Computed values

Within HSE06, Ba₄Hf₃S₁₀ in I4/mmm is found to have a theoretical smallest valence-to-conduction band separation at the same k-point of 1.80 eV and a theoretical E_gap with SO coupling of 1.43 eV.

the Ba₃SrRu₂O₉(112̄) surface in C2/c was studied in r²SCAN+rVV10 (remark: perhaps lowered by a distortion), where its γ_surf equals 1.1 J/m^2.

Within r2SCAN, the neutral V_Ir defect in iridium disulfide in P3̄m1 (at the Ir-rich extreme) is found to have a defect formation energy of 2.6 eV.

Within r²SCAN+rVV10, the HfMoO₄(111̄) surface in P2₁/c is found to have a γ_surf of 2.0 J/m^2.

Within r²SCAN+rVV10, Mn2HfSe6 in P-3m1 (remark: the magnetic order is undecided) is found to have a maximum local magnetic moment of 3.38 μ_B, a μ0M of 0.35 T, an abs(P(EF)) of 86 % and an energy advantage of parallel spin alignment over the best alternative arrangement of 0.0 meV per magnetic atom.

cadmium phosphorus triselenide in R3̄ was studied in HSE06+D3, where its theoretical E_gap equals 2.3 eV. Measurements on it find a band gap of 2.28 eV (rhombohedral).

the CoTe₂O₅(011) surface in Pnma (on: anion) was studied in r²SCAN+U, where its E_ads(H) on an anion equals 0.05 eV.

Within r2SCAN, the Fe₃Pd₄(111) surface in C2/m is found to have a vacuum work function of 4.3 eV.

MgZnSnO₄ in P4₁22 was studied in r²SCAN+rVV10, where its volume equals 11 Å3/atom.

CaIr₂P₂ in P3₂21 was studied in r²SCAN+rVV10, where its magnetic moment equals 0.0 μ_B/atom.

LaGaOS₂ in Pbcm was studied in DD-r²SCANH with spin-orbit coupling, where its theoretical E_gap equals 3.4 eV. Experimentally, it has a band gap of 3.0 eV (diffuse reflectance).

the FeIrO₄(010) surface in Cmmm was studied in RPBE, where its energy of adsorption of OH (GGA-RPBE) equals 1.26 eV.

Within HSE06, strontium iron tungstate in P2₁/c is found to have a maximum local magnetic moment of 3.48 μ_B, a μ0M of 0.00 T and an energy advantage of parallel spin alignment over the best alternative arrangement of -5 meV per magnetic atom. In the lab, it shows an ordered moment of 3.86 μB (for Fe, 10 K, neutron powder diffraction).

Within the study of a defect (r²SCAN, against HSE06's band edges, with one trapped carrier's self-interaction removed), the La_Hf defect in Ag₂HfTeO₆ in R3 is found to have a ΔEf of the defect at midgap under optimal growth conditions for its formation of 1.52 eV.

the BeAl₂SiN₄(210) surface in Pc was studied in r2SCAN, where its ionization potential (semilocal DFT) equals 6.44 eV and its electron affinity χ from a semilocal functional equals 0.70 eV.

The Bᵢ defect in TbCuW₂O₈ in P1̄ was studied in the study of a defect (r²SCAN, against HSE06's band edges), where its ΔEf of the defect at midgap under optimal growth conditions for its formation equals 4.07 eV and its interstitial formation energy at mid-gap (elemental reference) equals -0.17 eV.

Zr9SnO20 in C2/m was studied in r2SCAN, where its G-modulus equals 98 GPa and its Young's modulus equals 255 GPa.

TbCuSb₂ in P4/nmm was studied in r2SCAN, where its D_calc equals 8.46 g/cm³, its decomposition energy (negative if stable) equals -6 meV/atom and its D(EF) equals 0.29 per eV per atom.

Rb2Pb2Te3 in I213 was studied in HSE06, where its theoretical E_gap equals 1.7 eV.

Within r²SCAN+U+rVV10, MgCrTi(PO₄)₃ in R3c is found to have a D_calc of 3.19 g/cm³ and a decomposition energy (negative if stable) of 8 meV/atom.

Within r2SCAN, the Nb₆IrGa(221) surface in Pm3̄ is found to have a vacuum work function of 3.8 eV.

The (102) surface of V5GeSi2 in I4/mcm was studied in PBEsol, where its γ_surf equals 2.6 J/m^2.

the NaGdI₄(010) surface in P2/c was studied in r2SCAN, where its ionization potential (IP) equals 6.5 eV.

TiZn4 in R-3m was studied in r²SCAN+rVV10, where its D_calc equals 7.09 g/cm³, its decomposition energy (negative if stable) equals 117 meV/atom, its cohesion energy equals 2.40 eV per atom and its D(EF) equals 0.48 per eV per atom.